First-principles data

Within HSE, ZnGa$_2$Te$_3$Se in P1 is found to have a calculated least direct gap of 2.00 eV, a calculated band gap with spin-orbit coupling of 1.57 eV and a calculated least direct gap with spin-orbit coupling of 1.75 eV.

Within HSE, C$_{10}$H$_{22}$O$_4$SeSn$_2$ in P$\bar{1}$ is found to have a calculated least direct gap of 4.99 eV, a calculated band gap with spin-orbit coupling of 4.99 eV and a calculated least direct gap with spin-orbit coupling of 4.99 eV.

Within HSE, BaSrMgTeO6 in F-43m is found to have a calculated least direct gap of 4.18 eV, a calculated band gap with spin-orbit coupling of 4.18 eV and a calculated least direct gap with spin-orbit coupling of 4.18 eV.

Fr$_4$Mn$_3$F$_{10}$ in I4/mmm was studied in HSE, where its calculated least direct gap equals 5.26 eV and its calculated band gap with spin-orbit coupling equals 5.16 eV.

titanium(IV) sulfite (Ti(SO$_3$)$_2$) in P2$_1$/c was studied in HSE, where its calculated least direct gap equals 3.25 eV and its calculated band gap with spin-orbit coupling equals 3.23 eV.

C$_{11}$H$_{13}$Br$_2$N$_3$Ni in P$\bar{1}$ was studied in HSE, where its calculated least direct gap equals 3.72 eV.

Within HSE, magnesium sulphite (MgSO$_3$) in Pnma is found to have a calculated least direct gap of 7.00 eV and a calculated band gap with spin-orbit coupling of 6.64 eV.

CaTiWO6 in P-31c was studied in r²SCAN, where its calculated least direct gap equals 3.79 eV and its calculated band gap with spin-orbit coupling equals 3.68 eV.

Rb$_2$RhNp$_3$O$_{12}$ in P$\bar{1}$ was studied in r²SCAN, where its calculated least direct gap equals 0.27 eV and its calculated band gap with spin-orbit coupling equals 0.00 eV.

MoO$_2$(OH)$_2$·H$_2$O in Pc was studied in HSE, where its calculated least direct gap equals 4.00 eV and its calculated band gap with spin-orbit coupling equals 3.92 eV.

Cs$_2$LiCuH$_4$ in Fddd was studied in r²SCAN, where its calculated least direct gap equals 2.33 eV.

Within HSE, Ba$_2$PdTiO$_6$ in Fm$\bar{3}$m is found to have a calculated least direct gap of 2.09 eV and a calculated band gap with spin-orbit coupling of 2.05 eV.

CsMg2Zn2P3 in P-4m2 was studied in r²SCAN, where its calculated least direct gap equals 1.67 eV.

In the lab, SiO2 (P42/mnm) shows an optical gap of 8.75 eV (single crystal, 290 K, optical absorption threshold). In the lab, SiO2 (amorphous, fused silica) shows a band gap of 9.0 eV (298 K). Within HSE, silicon dioxide (SiO$_2$) in Pmma is found to have a calculated least direct gap of 7.20 eV and a calculated band gap with spin-orbit coupling of 7.20 eV.

Tl$_3$YU$_2$Te$_6$ in C2/m was studied in HSE, where its calculated least direct gap equals 1.41 eV.

Within HSE, Sr5RhCl5 in C2/m is found to have a calculated least direct gap of 0.55 eV.

Experimentally, GeS (Pnma) has a smallest direct gap of 1.59 eV (single crystal, 295 K, photoreflectance) and a band gap of 1.65 eV. germanium(II) sulfide (GeS) in P6$_3$mc was studied in HSE, where its calculated least direct gap equals 2.17 eV and its calculated band gap with spin-orbit coupling equals 0.92 eV.

Cs$_2$MoBrCl$_5$ in I4mm was studied in HSE, where its calculated least direct gap equals 1.49 eV.

C$_{12}$H$_{32}$S$_2$Si$_4$ in P$\bar{1}$ was studied in HSE, where its calculated least direct gap equals 5.16 eV and its calculated band gap with spin-orbit coupling equals 4.95 eV.

cobalt(II) orthoborate (Co$_3$(BO$_3$)$_2$) in P2$_1$2$_1$2 was studied in HSE, where its calculated least direct gap equals 4.35 eV.

Ba$_2$ZrW$_2$N$_6$ in R$\bar{3}$m was studied in r²SCAN, where its calculated least direct gap equals 1.61 eV and its calculated band gap with spin-orbit coupling equals 1.14 eV.

Within r²SCAN, AgZn$_2$F$_6$ in C2/m is found to have a calculated least direct gap of 0.52 eV.

TlCl$_4$ in C2/m was studied in HSE, where its calculated least direct gap equals 3.11 eV, its calculated band gap with spin-orbit coupling equals 3.01 eV and its calculated least direct gap with spin-orbit coupling equals 3.11 eV.

Measurements on CuInSe2 (I-42d) find a band gap of 1.0 eV. Measurements on CuInSe2 (chalcopyrite, I-42d) find a band gap of 1.0 eV (298 K). Within HSE, CuInSe2 in P-4m2 is found to have a calculated least direct gap of 0.71 eV, a calculated band gap with spin-orbit coupling of 0.63 eV and a calculated least direct gap with spin-orbit coupling of 0.63 eV.